Simulation summary

Compound & Symmetry & System & Functional & Remark & Result & expt. \\
\hline
CH3SiNO & Pnma & -2% biaxial strain in the (001) plane & RS-DDH & - & calculated smallest direct gap 9.274 eV & - \\
Sr2Ba2Se3Te & Pmmm & - & sX-LDA & - & calculated smallest direct gap 2.198 eV & - \\
PtSCl2 & P-1 & (100) in-plane biaxial strain of +2.4% & r²SCAN+rVV10 & - & calculated smallest direct gap 2.100 eV & - \\
Pb5Mg2S5Se2 & Cm & uniaxial strain ∥ [010]: -3% & HSE06 & - & calculated smallest direct gap 1.273 eV & - \\
rock salt SnTe & - & uniaxial strain ∥ [111]: +1.5% & mBJ & doubtful: the gap is so narrow that the bands may be crossed or inverted & calculated smallest direct gap 0.257 eV & unstrained SnTe (NaCl type, Fm-3m): band gap = 0.3 eV \\
Cd5Zn3Rb2P2As4 & Fmm2 & - & r2SCAN & - & calculated smallest direct gap 0.571 eV & - \\
MgLi2Br4 & Cmmm & ε = +1.6% along [010], all other strain components zero & HSE06 & - & calculated smallest direct gap 5.812 eV; energy difference ΔE with respect to the unstrained lattice 0.589 meV per atom; uniaxial tensile stress (negative in compression) 0.491 GPa & - \\
TlKO & C2/m & uniaxial strain ∥ [010]: -3.6% & DD-PBE0 & - & calculated smallest direct gap 2.943 eV & - \\
C6H4F8N2O6 & P-1 & uniaxial strain ∥ [100]: -1.5% & PBE0 & - & calculated smallest direct gap 7.197 eV & - \\
Mg2HgCdTe4 & P3m1 & on the lattice of Mg2HgZnTe4 & WC & - & calculated smallest direct gap 0.748 eV & - \\
CS2 & Pbcn & - & HSE12s & - & calculated smallest direct gap 4.081 eV; harmonic mean of the directional hole effective masses 1.370 m_e & - \\
C46H26Br6N8O12 & P-1 & external pressure of 3 GPa & DD-r²SCANH & - & calculated smallest direct gap 3.008 eV & - \\
SnSe & I4/m & - & HSE06 & - & calculated smallest direct gap 1.794 eV & SnSe (orthorhombic layered Pmcn, Pnma): smallest direct gap = 1.05 eV (300 K, polarised white-light reflection/transmission) \\
wurtzite ZnS & - & - & HSE06 & - & calculated smallest direct gap 3.359 eV; harmonic mean of the directional hole effective masses 0.440 m_e & band gap = 3.91 eV (2H, 2 K, gap at Gamma), hole mass = 0.49 m_e (in the basal plane, top) \\
Li3SbO4 & C2/m & - & HSE06 & - & calculated smallest direct gap 4.386 eV & - \\
AuLaTe2 & Pc & - & optPBE-vdW & - & calculated smallest direct gap 1.578 eV & - \\